* ordered Ge0.5Sn0.25Si0.25O2 (P1, no. 1): RPBE+D3 theoretical energy band gap 3.1 eV
* ordered Cd0.5Zn0.5Te (P-4m2, no. 115), substitutional indium on the zinc site, 12.5% In doping, -2% biaxial strain in the (001) plane: PBE lattice parameter a 4.419 angstrom, cell length c 6.705 angstrom, average of the 4 shortest interatomic distances from the doping site 2.950 angstrom, relative change in mean atomic volume 1.713 %
* HfSnO4 (Cmmm), (010) surface, 13.6 Å film: LDA (remark: doubtful: it includes the strain energy of another functional's geometry) surface formation energy 1.5 J m⁻²
* zinc-blende ZnS, (110) surface, t_film = 9.5 Å: PBEsol surface formation energy 0.5 J m⁻²
* 2H-AlN, (10-10) surface, t_film = 10.8 Å: PBE (remark: doubtful: it includes the strain energy of another functional's geometry) surface formation energy 2.2 J m⁻²
* InTe (P63/mmc), sheet, 1 layer: LDA CBM depth below vacuum 3.9 eV
* Hf2CSi (Pmn21), Sb substituting for Si, 1 in 8: PET-OMat-S (machine-learned potential) substitution energy E_sub 0.1 eV
* LuTlAsCl (R3m, no. 160), two-dimensional crystal, 4 layers thick: PBE+D3(BJ) (remark: doubtful: the gap is so narrow that the bands may be crossed or inverted) theoretical energy band gap 0.0 eV
* ilmenite NiTiO3 (R-3), (10-11) surface, 8.4 Å film: r2SCAN surface formation energy 1.5 J m⁻²
* NbGe2 (P3212, no. 153), neutral antisite niobium on the germanium sublattice, calculated in a cell of 27 atoms: PBEsol (remark: doubtful: the average over energy may be far from the value at the Fermi level itself, and can even change the other way) electronic density of states near the Fermi level (within about 0.4 eV) 0.399 states/eV per atom
* CuZnO2 (P3m1), neutral Cu vacancy, 36-atom cell: LDA average outward displacement of the defect's nearest neighbors 0.418 angstrom, largest displacement magnitude among host-lattice atoms 1.057 angstrom
* InGaAl2N4 (P3m1), (11-20) surface, 4.8 Å film: HSE06@PBE theoretical minimum vertical band gap 2.198 eV
* PbTiBr6 (R3, no. 146), two-dimensional crystal, 4 layers thick: rSCAN theoretical energy band gap 1.3 eV
* ordered AlP0.2As0.4Sb0.4 (P1, no. 1), substitutional germanium on the arsenic site (site 1 of 2), on 1 of 6 sublattice sites: PBE lattice parameter a 4.117 angstrom, unit-cell parameter b 5.933 angstrom, cell length c 11.03 angstrom, average of the 4 shortest interatomic distances from the doping site 2.474 angstrom, relative change in mean atomic volume 0.125 %
* NaNbO3 (R3c, no. 161), (11-20) surface, t_film = 8.2 Å: PBEsol CBM depth below vacuum 4.1 eV
* HfSi (P63/mmc, no. 194): PBEsol average volume per atom 20 A^3/atom [measured: HfSi (Pnma): volume 16.97 Å³/atom (diffraction)]